## GaB2P2Sb (space group P3m1, No. 156)
HISS results
calculated smallest valence-to-conduction band gap at the same k-point: 1.660 eV
hole effective mass (harmonic mean over directions): 0.242 m₀
Voigt–Reuss–Hill shear modulus: 96.28 GPa
isotropic Young's modulus in the Voigt–Reuss–Hill (VRH) scheme: 228.0 GPa
stiffness matrix element C11: 249.2 GPa
stiffness matrix element C12: 54.41 GPa

## TlMgO6I (space group P312, No. 149), at 16 GPa
M08-SO results
calculated smallest valence-to-conduction band gap at the same k-point: 6.242 eV

## InAgSiSe4 (space group I-4, No. 82)
DD-r2SCANH results
calculated smallest valence-to-conduction band gap at the same k-point: 2.606 eV

## Al4InSb5 (space group I-4, No. 82)
HISS+SOC results
calculated smallest valence-to-conduction band gap at the same k-point: 2.117 eV

## Ga2TeSe (space group R3m)
GW (G₀W₀@r2SCAN) results
calculated smallest valence-to-conduction band gap at the same k-point: 1.448 eV
observed: GaTe0.5Se0.5 (alloy, monoclinic, C2/m): band gap = 1.8 eV (nanostructure, photoluminescence)

## Ga3AlP3Sb (space group Cm)
r2SCAN+D3(BJ) results
calculated smallest valence-to-conduction band gap at the same k-point: 1.074 eV

## Ga2In3P2As3 (space group C2, No. 5)
DFT-HSE06 results
calculated smallest valence-to-conduction band gap at the same k-point: 1.131 eV

## NbOClBr2 (space group C2, No. 5), -2.4% uniaxial strain along [100]
rVV10 results
calculated smallest valence-to-conduction band gap at the same k-point: 1.874 eV